Boltzmann equation in r2SCAN+U run on Zn3Ni3(AsO4)4 (space group P21/c) finished: coherence fraction κC/κL at 300 K (r2SCAN+U, BTE) = 28.36 %, average frequency-normalised phonon broadening at 300 K from r2SCAN+U Boltzmann transport calculations = 3.38 %
DFT (r2SCAN) run on Ta3Al(001) surface (space group Cmcm) finished: E_vac − EF = 4.89 eV
r2SCAN+rVV10 run on RhAsS (space group P213) finished: mass density = 7.18 g/cm3, energy relative to competing phases = 7 meV per atom, cohesive energy per atom = 4.75 eV per atom; vs experiment: RhAsS (pyrite type, Pa-3): density 7.22 g/cm³ (298 K, X-ray density)
DFT (r2SCAN) run on hexagonal TaSi2(11-20) surface finished: E_vac − EF = 4.29 eV; vs experiment: TaSi2 (P6222): work function 4.71 eV (298 K)
DFT (r2SCAN) run on LaCo3Ga2(10-10) surface (space group P6/mmm) finished: surface energy σ = 1.47 J m-2
DFT (r2SCAN) run on Y5Re2O12 (space group C2/m) finished: shear modulus μ = 80 GPa, E = 209 GPa
DFT (r2SCAN) run on Sc2WC2(131) surface (space group C2/c) finished: surface energy σ = 1.68 J m-2
DFT (r2SCAN) run on ThRhSn (space group P-62m) finished: E_form = -0.98 eV per atom
HSE06, on the structure from r2SCAN, of the electrons alone, at long wavelengths run on wurtz-stannite Li2CdGeO4 finished: n (HSE06) = 1.769, Δn (HSE06) = 0.068
hybrid DFT (HSE06) run on SrGe2O5 (space group Pbam) finished: highest principal lattice thermal conductivity at 300 K from the Peierls–Boltzmann equation with the HSE06 hybrid functional = 11.64 W/m·K
r2SCAN+rVV10 run on orthorhombic WF6 finished: mean atomic volume = 13.5 A^3/atom; vs experiment: volume 14.36 Å³/atom (diffraction)
r2SCAN+rVV10 run on BiMnO3 (space group Pnma), (210) surface (remark: perhaps lowered by a distortion) finished: surface energy σ = 1.12 J m-2
DFT (r2SCAN) run on PrGaC (space group C2/m) finished: E_form = -0.55 eV per atom
HSEsol run on CsEr3Se5 (space group Pnma) (remark: 4f levels left out) finished: calculated electronic band gap = 2.15 eV
Boltzmann equation in PET-MAD, on a structure that the potential relaxed and DFT didn't run on BiO2 (space group C2/c), temperature: 300, grain: 20 finished: ratio of coherences' conductivity κC to total lattice thermal conductivity at 300 K (Boltzmann equation, machine-learned force field) = 5.93 %, Γ_4ph/Γ_total of heat-carrying modes (300 K, BTE, ML potential) = 8.6 %, mean free path above which phonons carry half of the heat at 300 K (Boltzmann transport, machine-learned potential) = 17.7 nm, κL along a at 300 K (MLIP, BTE) = 5.15 W/m·K, lattice contribution to the thermal conductivity along b at 300 K (Boltzmann transport, ML interatomic potential) = 4.09 W/m·K, c-axis lattice thermal conductivity at 300 K from the Boltzmann transport equation with a machine-learned potential = 5.51 W/m·K
r2SCAN+rVV10 run on Cu3TaTeSe2S (space group Cm) finished: mass density = 6.36 g/cm3, energy relative to competing phases = 13 meV per atom, cohesive energy per atom = 4.50 eV per atom
DFT (r2SCAN) run on KP5 (space group Pnma) finished: mass density = 2.34 g/cm3, cohesive energy per atom = 3.24 eV per atom
DFT (r2SCAN) run on RbSn3 (space group P63/mmc) finished: mean atomic volume = 36.7 A^3/atom
r2SCAN+rVV10 run on ordered Mg0.5Hg0.5SnP2(101) surface (space group I-4) (remark: may be polar) finished: surface energy σ = 0.88 J m-2
r2SCAN+rVV10 run on Ge2TeSe2 (space group Cc) finished: highest principal lattice thermal conductivity (LTC) at 300 K from an r2SCAN phonon BTE calculation = 0.45 W/m·K
DFT (r2SCAN) run on SrCu5Al7(011) surface (space group Imm2) finished: surface energy σ = 1.21 J m-2
DFT (r2SCAN) run on Pd3P2S8 (space group P-3m1) finished: high-frequency dielectric constant ε∞ (r2SCAN) = 6.45
r2SCAN+rVV10, calibrated run on SnSb3 (space group R-3m), element: Sn finished: δIS(¹¹⁹Sn) = 2.61 mm/s
r2SCAN+U run on Cu2NiO2 (space group C2/c) finished: maximum magnetic moment on an individual atom = 1.58 Bohr magnetons, magnetic polarization J = 0.00 T, energy advantage of parallel spin alignment over the best alternative arrangement = -2 meV per magnetic atom